DFT results

Crystal  Space group  System  Method  Remark  Result  observed
C2 Si1 Sn1  R3m  +2.4% biaxial strain in the (0001) plane  RPBE+D3  -  computed smallest direct gap 1.969 eV  -
C4 Ge2 Si5 Sn1  P3m1  +2.4% uniaxial strain along [1-100]  PBE  -  mean transverse strain -0.494 %  -
ferroelectric LiNbO3  R3c  at 6 GPa  r2SCAN  doubtful  mean electron mass 1.11 electron masses  -
Cu2 La1 Si2  I4/mmm  -  revPBE  -  density of states within about 0.2 eV of the Fermi level 0.287 states/eV per atom  -
CsCl-type TlI  Pm-3m  -  PW91  -  volume 39 Å³ per atom  volume = 36.99 Å³/atom (diffraction)
Nb1 O4 Ti1  Pmn21  -  r2SCAN+rVV10  doubtful  density of states within about 0.4 eV of the Fermi level 0.387 states/eV per atom  -
antiperovskite Fe3GaN  Pm-3m  -  PBE  without LO-TO splitting  top optical phonon 565 cm⁻¹  -
Ca3 I8 Sn1  P3m1  -  GLLB-SC  -  computed smallest direct gap 3.497 eV  -
Cd5 S6 Zn1  P3m1  -1% biaxial strain in the (0001) plane  HSE06  -  computed band gap 2.3 eV  -
c-BN  -  -1% biaxial strain in the (001) plane  PBE  -  computed smallest direct gap 8.781 eV  BN (hexagonal (layered), P63/mmc): smallest direct gap = 6.42 eV (film, 300 K, photocurrent excitation spectroscopy)
alpha′-Ag3In  -  -  PET-OMAD-S (machine-learned potential)  without LO-TO splitting  top optical phonon 157 cm⁻¹  -
Ga2 N5 Sc2 Y1  R-3m  -  r2SCAN  -  energy of formation -1.3 eV per atom  -
Co4 Fe2 Pb1 Si1  R-3m  -  PBEsol  -  net moment 1.2 μB per atom  -
Hf3 N8 Si3  R3  -  PBE  -  hole mass (harmonic mean over directions) 1.542 m_e  -
B2 NbRu  -  -  SevenNet-l3i5 (machine-learned potential)  -  volume 16 Å³ per atom  volume = 16.14 Å³/atom (diffraction)
C2 Pb1 Si1  P63mc  -  PET-MAD-S 1.6 (machine-learned potential)  -  volume 14 Å³ per atom  -
Pt1 Te1  R-3m  +1% uniaxial strain along [1-100]  PBE+D3(BJ)  -  density of states within about 0.2 eV of the Fermi level 0.480 states/eV per atom; mean Fermi velocity 8.210 10⁵ m/s; energy relative to the unstrained cell 0.543 meV/atom; uniaxial stress, positive in tension 0.834 GPa  -
Lu1 O3 Y1  P3m1  -0.5% uniaxial strain along [11-20]  AM05  -  volume 13 Å³ per atom  -
N1 Zr1  Fm-3m  on the lattice of TiN  MACE-MPA-0 (machine-learned potential)  -  bulk modulus 677 GPa  unstrained N1 Zr1 (cubic rocksalt, Fm-3m): bulk modulus = 249 GPa
Al2 Ga1 N4 Y1  P-42m  on the lattice of ScGaAl2N4  PBEsol  without LO-TO splitting  top optical phonon 736 cm⁻¹  -
In4 S1 Se3  P3m1  -  LDA  doubtful: the gap is so narrow that the bands may be inverted  hole mass (harmonic mean over directions) 0.087 m_e  -
CsCl-type HfCo  -  -  PBEsol  -  net moment 0.3 μB per atom  -
Al8 As5 P3  Amm2  -  PBEsol  -  volume 22 Å³ per atom  -
Co1 Ni1 Sb6  C2/m  -  PBE  -  lattice constant a 12.95 Å; lattice constant b 9.179 Å; lattice constant c 9.182 Å; density 7.279 g/cm³; mean distance to the nearest neighbour 2.550 Å; β of the conventional cell 134.9 °  -